Task: estimate the LDA result for BaNi₃Si (P4/nmm) (at the lattice parameters of BaAu₃Si).
Answer: magnetization M 0.00 μ_B/atom

Task: estimate the r2SCAN result for delafossite AgGaO₂ (R3̄m).
Answer: volume 12.0 Å3/atom
Experimentally, AgGaO2 (Pna21) has a volume of 13.59 Å³/atom (293 K, diffraction).